Computed values

KB₃O₅ (P2₁/c, #14)
functional: revPBE
lattice constant a: 9.803 Å
lattice constant b: 6.786 Å
lattice constant c: 21.568 Å
cell angle β: 93.73 degrees

rutile CoF₂
functional: revPBE
spin moment of Co: 2.55 μB
lab value: ordered moment 2.57 μB (rutile, powder, for Co, neutron diffraction)

Cr₂GaC (P6₃/mmc, #194)
functional: BEEF-vdW
spin moment of Cr: 0.88 μB

rock-salt KCl (Fm3̄m, #225)
functional: PET-OMAD, Reuss's bound at 300 K, on a structure that the potential relaxed and DFT didn't
bulk modulus: 15 GPa
lab value: bulk modulus 17.4 GPa (rocksalt, 293 K)

CaBi₂ (Cmcm, #63)
functional: AM05
volume: 30.0 Å³/atom
lab value: volume 30.82 Å³/atom (diffraction)

rock-salt SrTe, on the r2SCAN+rVV10 structure
functional: r²SCAN0
calculated least direct gap: 4.20 eV
lab value: smallest direct gap 3.6 eV (optical spectroscopy)

BN (F4̄3m, #216)
functional: AM05
TO phonon at Γ: 1049 cm⁻¹
lab value: zone-centre TO phonon 1054 cm⁻¹ (zincblende)

K₂Mg(CO₃)₂ (R3̄m, #166)
functional: PET-OMAD, Reuss's bound at 300 K, on a structure that the potential relaxed and DFT didn't
bulk modulus: 39 GPa
lab value: bulk modulus 57 GPa (single crystal, synchrotron single-crystal XRD in a diamond-anvil cell)

rhombohedral B₄C
functional: HSEsol
electronic permittivity: 7.26

brunogeierite (Fe₂GeO₄)
functional: optB88-vdW
formation energy: -1.45 eV/atom

CaMg2Bi2 (P-3m1)
functional: HSE06+D3
calculated band gap: 1.13 eV

rock-salt BaSe (Fm-3m), on the r2SCAN+rVV10 structure
functional: DFT-HSE06
remark: on the structure from r²SCAN+rVV10
electronic permittivity: 4.70
lab value: electronic permittivity 4.97 (rock-salt)